Crystal, Space group, Case, Functional, Remark, Result, expt.
Ta₂Ru₂NiCo₃, C2/m, -, HSE, -, atomic volume 12.7 Å³ per atom, -
GeF₂, P2₁2₁2₁, -, HISS, -, theoretical smallest valence-to-conduction band gap at the same k-point 6.185 eV, -
Pb₃Cd₂S₂Se₃, R3m, -, GGA-PBEsol, doubtful, average electron effective mass 0.15 m0, -
K₂GaF₅, P4/mmm, -, optB88-vdW, -, theoretical smallest valence-to-conduction band gap at the same k-point 5.455 eV, -
Mg₂ScPd₂, C2/m, -, r²SCAN, -, atomic volume 17.6 Å³ per atom, -
Lu₂Mn₃Fe, R3̄m, -, SevenNet-0 (machine-learned potential), -, E_f -0.06 eV/atom, -
Ag₂SiSe₃, P2₁/c, -3.6% uniaxial strain along [010], GGA-PBEsol, -, atomic volume 23.0 Å³ per atom, -
LaNi₂PC, Cmcm, on the lattice of LaNi2PN, r²SCAN, -, wavenumber of the lowest-lying optical phonon at the Brillouin zone centre (negative if imaginary) 109.1 1/cm, -
hcp Ar, P6₃/mmc, at 2 GPa, rVV10, -, atomic volume 27.8 Å³ per atom, -
Ir₃P₃I₅Cl, P31m, -, r2SCAN+D3(BJ), -, Γ-point frequency of the computational cell's topmost phonon branch 486.6 1/cm, -
LuWO₄, P2/c, at 5 GPa, GGA-PBEsol, -, wavenumber of the lowest-lying optical phonon at the Brillouin zone centre (negative if imaginary) 90.56 1/cm, -
WF₃, C2/m, +1.6% biaxial strain in the (001) plane, HSE, -, theoretical smallest valence-to-conduction band gap at the same k-point 1.101 eV, -
ScAu₄, I4/m, +2.4% uniaxial strain along [110], SG4, without LO-TO splitting, top zone-centre optical mode 229 1/cm, -
monoclinic SiAs, -, at 1.5 GPa, HSE06+D3(BJ), -, theoretical smallest valence-to-conduction band gap at the same k-point 1.040 eV, "SiAs (C2/m) at ambient pressure: band gap = 1.45 eV (powder, diffuse reflectance)"
NaMg₄Sb₃, P4/mmm, at 2 GPa, HISS+SOC, -, theoretical VBM–CBM gap 0.73 eV, -
IrCuIn₄, P4/mmm, -, GGA-PBEsol, -, bulk modulus K 93 GPa, -
SnGe₂N₄, Imma, +1.5% biaxial strain in the (010) plane, GGA-PBEsol, -, wavenumber of the lowest-lying optical phonon at the Brillouin zone centre (negative if imaginary) 98.83 1/cm; directionally averaged lattice thermal conductivity κ_L at room temperature 21.14 W/m-K; average lattice thermal conductivity of the isotopically pure crystal at room temperature 21.94 W/m-K, -
RbKCaH4, I4mm, -, G0W0+BSE, -, E_b (lowest direct exciton) 1.248 eV; spectral position of the lowest-energy bright exciton 5.254 eV; real part of the complex refractive index at 589 nm with excitonic effects 1.691, -
IrCd₂, Fm3̄m, -, DFT-LDA, -, E_f 0.45 eV/atom, -
WV5N3, P3m1, -, MACE-MPA-0 (machine-learned potential), -, E_f -0.73 eV/atom, -
HfRu₂B₂, I4/mmm, -, HSE, -, density of states N(E) averaged over approximately E_F ± 0.2 eV 0.347 states/eV per atom, -
ordered Mg₀.₇₅Zn₀.₂₅Se, Amm2, -, GGA-PBEsol, without LO-TO splitting, top zone-centre optical mode 318 1/cm, -
TiNbGaAl, Pmmm, -2% biaxial strain in the (100) plane, PET-OMat-S (machine-learned potential), -, total energy per atom referenced to zero strain 6.127 meV/atom; mean in-plane stress σ_∥ (positive = tensile) -3.110 GPa, -
Ca₂NiPt₃, R3̄m, -, PET-OMat-S (machine-learned potential), -, shear modulus (VRH average) 55.37 GPa; Young's modulus (Voigt–Reuss–Hill average) 144.0 GPa; elastic stiffness coefficient c11 216.3 GPa; elastic stiffness coefficient c12 88.06 GPa; elastic stiffness coefficient c13 70.27 GPa; elastic stiffness coefficient c33 196.8 GPa, -
Sc₃SeO₂, Immm, -, HISS+SOC, -, theoretical VBM–CBM gap 0.00 eV, -
Zr₃S₂Se₄, R3, -, r2SCAN+D3(BJ), -, atomic volume 24.6 Å³ per atom, -
HfIrSn, F4̄3m, -, GGA-PBEsol, -, E_f -0.72 eV/atom, -
ordered La₃CuSi₀.₅Ge₀.₅Se₇, P3, "-3.6% uniaxial strain along [1-100], other dimensions held", GGA-PBEsol, -, theoretical VBM–CBM gap 1.23 eV, -
ordered LaSe₀.₇₅S₀.₂₅, Pm3̄m, -, DFT-LDA, -, longitudinal wave velocity of the polycrystalline aggregate 4.520 km/s; S-wave velocity of the polycrystalline material 2.319 km/s; Debye temperature derived from elastic moduli 260.1 K, -
Zr₂NiGe, P2₁/m, -, r²SCAN, without LO-TO splitting, top zone-centre optical mode 239 1/cm, -
Fe₅S₄, I4/m, -, GGA-PBEsol, -, net spin moment 0.48 μB/atom, -
Li₂O, Pnma, +1% uniaxial strain along [010], rigid-ion Morse (force field), -, total energy per atom referenced to zero strain 0.300 meV/atom; uniaxial stress (tension positive) 1.198 GPa, -